Computed values

Within r²SCAN+SOC, rock salt scandium monoarsenide is found to have a total density of states (TDOS) at E_F of 0.107 states/eV per atom.
MgZnO2 (P4/mmm) (-2.25% biaxial strain in the (100) plane, other dimensions held) was studied in GLLB-SC, where its calculated lowest direct band-gap energy E_dir equals 4.387 eV. In the lab, MgZnO2 (alloy, P63mc) shows a band gap of 4.5 eV (film).
Within PBE+D3(BJ), InGaSe2 (R3m) (+3.6% uniaxial strain along [11-20]) is found to have a strain energy of 6.295 meV atom⁻¹ and a stress along the uniaxial loading direction (positive for tension) of 2.106 GPa.
Within PBEsol+D3(BJ), Si6GeC5 (P31m, no. 157) (+3% strain applied along the [11-20] axis) is found to have a m_h* (harmonic average over directions) of 0.526 m0.
A-type Eu2O3 (P-3m1) was studied in r²SCAN, where its net spin moment equals 2.40 Bohr magnetons per atom.
SnGe4Si (C2, no. 5) was studied in GFN1-xTB (tight binding), where its G_VRH equals 32.29 GPa, its Young's modulus E in the Hill approximation equals 80.33 GPa, its Poisson's ratio (Voigt–Reuss–Hill average) equals 0.244, its Vickers hardness (empirical model) equals 4.875 GPa, its longitudinal acoustic velocity (polycrystalline average) equals 4.202 km s⁻¹ and its transverse acoustic velocity v_T in polycrystalline form equals 2.445 km s⁻¹.
Within PBE0@PBE, Na2AlInSi4O12 (C2, no. 5) (under biaxial strain of -1.2% in the (001) plane) is found to have a calculated VBM–CBM gap of 6.88 eV.
Within r²SCAN, NbW2Mo3C6 (P3m1, no. 156) (+3% strain applied along the [11-20] axis) is found to have a mean ε_trans of -0.729 %.
Within PBEsol, Cd5S3SeTe (R3m) is found to have a V/N of 27.2 Å³ per atom.
Within PBE, Si3C5 (P-43m) is found to have a V/N of 9.3 Å³ per atom.
Within PET-OMat-S (machine-learned potential), A15 Mo3Ge (Pm-3n) is found to have a G_VRH of 112.7 GPa, a Young's modulus E in the Hill approximation of 290.1 GPa, a stiffness matrix element C11 of 385.9 GPa, a stiffness matrix element C12 of 147.4 GPa, a stiffness matrix element C44 of 108.5 GPa and a Poisson's ratio (Voigt–Reuss–Hill average) of 0.287.
Al4NPSb2 (R3m, no. 160) (external pressure of 0.5 GPa) was studied in r²SCAN, where its lattice constant a equals 3.928 Å, its lattice parameter c equals 39.22 Å, its D_calc equals 3.769 g/cm^3, its average distance from each atom to its closest neighbor equals 2.297 Å, its distance from phosphorus to the closest atom in its first coordination shell equals 2.343 Å and its maximum first-shell P–neighbour separation r_max equals 2.410 Å.
cubic calcium titanium trioxide was studied in HSE03, where its calculated VBM–CBM gap equals 3.10 eV. In the lab, CaTiO3 (perovskite, Pnma) shows a band gap of 3.56 eV.
LaLuAl2O6 (R32, no. 155) was studied in PBEsol, where its calculated lowest direct band-gap energy E_dir equals 4.781 eV.
Within PW91, Sr2HfPbO6 (I4/m, no. 87) (remark: doubtful) is found to have a m_h* (harmonic average over directions) of 2.885 m0.
ZrMoN2 (R-3m, no. 166) (shear strain of +2.25% between the [0001] and [11-20] directions) was studied in PBE, where its near-Fermi-level density of states (DOS, window half-width ≈ 0.2 eV) equals 0.551 states/eV per atom, its strain energy equals 3.369 meV atom⁻¹ and its shearing stress (τ) equals 4.284 GPa.